How well do first-principles methods describe K2[B(OH)3](C2O4) (Pnma)?

Volume: calculated: r2SCAN+rVV10 11.69 Å³/atom | experiment: 12.13 Å³/atom (302 K, diffraction)